DFT results

HSE06 run on ordered HfSSe0.5Te0.5 in Pm, #6, Pm-ordered, unlike-pair fraction 40% (remark: doubtful: a label or description may not fit the structure that was computed) finished: theoretical Eg = 0.6 eV
HSE12s run on Ag2TeCl6 in R3, #146, R3-ordered, unlike-pair fraction 33% (remark: doubtful: a label or description may not fit the structure that was computed) finished: theoretical Eg = 2.1 eV
rSCAN run on Zn4CoY in F-43m, #216 finished: theoretical Eg = 0.3 eV
PBEsol+DMFT run on In2CuAgNi2 in P3m1, #156 finished: theoretical Eg = 0.0 eV
PBEsol run on AlNiMg2 in P63/mmc, #194, uniaxially strained by +0.75% along [1-100] finished: theoretical Eg = 0.0 eV
r2SCAN run on ZrTi7N4 in Amm2 finished: theoretical Eg = 0.0 eV
PBEsol run on CuIrMoW in Pmm2, #25, +2% [010] uniaxial strain, lateral dimensions fixed finished: theoretical Eg = 0.0 eV
HSE06 run on SnGa3Cu2Sc6 in I4mm, #107 finished: theoretical Eg = 0.0 eV
HSE06 run on CoSc2CGe in C2/m, #12 finished: theoretical Eg = 0.0 eV
PBEsol run on Ti2CuSb3 in P-4m2, #115 finished: theoretical Eg = 0.0 eV
DD-r2SCANH run on HfSrN2O8 in P-3, #147 finished: theoretical Eg = 7.2 eV
HSE03 run on Mn6CAs2 in P-31m, #162, at 10 GPa finished: theoretical Eg = 0.0 eV
BEEF-vdW run on HgNiPtTi in I-4m2, #119 finished: theoretical Eg = 0.0 eV
r2SCAN run on SrCu2O2 in I41/amd, +1% biaxial strain in the (110) plane finished: theoretical Eg = 2.1 eV [expt.: unstrained SrCu2O2 (I41/amd): band gap = 3.34 eV (polycrystal, spectroscopic ellipsometry)]
evGW0@r2SCAN run on C2H2N2O in Pnma, #62, at 1 GPa finished: theoretical Eg = 7.7 eV
LDA run on CO2 in P42/mnm, #136, at 4 GPa finished: theoretical Eg = 6.5 eV